{"formula": "tetragonal Al₂MnTi", "sg": "No. 123", "xc": "DFT (r2SCAN)", "DOS within ~0.4 eV of EF [states/eV per atom]": 0.678, "spin polarization ratio near the Fermi energy [%]": -23.38, "maximum local spin moment [μ_B]": 3.224}
{"formula": "Sc2SnSe", "sg": "R-3m", "xc": "DFT (LDA)", "DOS within ~0.2 eV of EF [states/eV per atom]": 0.692, "mean Fermi speed [10⁵ m/s]": 3.002}
{"formula": "WV2TaC4", "sg": "Pmm2", "xc": "hybrid DFT (HSE06)", "volume per atom [Å^3/atom]": 9.7}
{"formula": "orthorhombic CdLi₂S₂SiTe₂", "sg": "No. 42", "xc": "hybrid DFT (HSE06)", "calculated energy gap [eV]": 1.63}
{"formula": "Rb4HI3", "sg": "Cmmm", "xc": "RS-DDH", "calculated energy gap [eV]": 5.73}
{"formula": "Nb3CrMo4", "sg": "P4/mmm", "case": "on the lattice of Nb3TiMo4", "xc": "DFT (PBEsol)", "remark": "without LO-TO splitting", "highest Γ-point phonon frequency [cm^-1]": 292}
{"formula": "Zr3NbO8", "sg": "P-43m", "xc": "DFT (LDA)", "calculated energy gap [eV]": 0.00}
{"formula": "Hg2STe", "sg": "P3m1", "xc": "Stillinger-Weber (force field)", "wavenumber of the lowest-lying optical phonon at the Brillouin zone centre (negative if imaginary) [cm^-1]": 28.99}
{"formula": "hexagonal AsClTe", "sg": "No. 186", "case": "+1.2% uniaxial strain parallel to [1-100]", "xc": "PET-MAD-S 1.6+D3(BJ) (machine-learned potential)", "E(ε) − E(0) [meV atom⁻¹]": 0.619, "uniaxial stress (tension positive) [GPa]": 0.636}
{"formula": "tetragonal Be₂Cd₂MgTe₅", "sg": "No. 119", "xc": "DFT (PBEsol)", "remark": "without LO-TO splitting", "highest Γ-point phonon frequency [cm^-1]": 460}
{"formula": "tetragonal BaLa₂O₂", "sg": "No. 139", "xc": "r2SCAN-L", "remark": "doubtful: the cell isn't fully relaxed", "volume per atom [Å^3/atom]": 34.1}
{"formula": "chalcopyrite CdGeP₂", "sg": "No. 122", "xc": "DFT (r2SCAN)", "volume per atom [Å^3/atom]": 22.5, "experimental value": "volume = 22.15 Å³/atom (diffraction)"}
{"formula": "trigonal LiMgNaTe₂", "sg": "No. 156", "xc": "DFT (PBEsol)", "volume per atom [Å^3/atom]": 27.5}
{"formula": "trigonal NiRu₂", "sg": "No. 164", "xc": "PET-OMat-S (machine-learned potential)", "bulk modulus B0 [GPa]": 247}
{"formula": "Er3InN", "sg": "Pm-3m", "xc": "hybrid DFT (HSE06)", "remark": "without LO-TO splitting", "highest Γ-point phonon frequency [cm^-1]": 406}
{"formula": "rhombohedral AuF₆Fe", "sg": "No. 148", "case": "(10-10) plane strained biaxially by +1.6%", "xc": "hybrid DFT (HSE06)", "calculated energy gap [eV]": 2.52}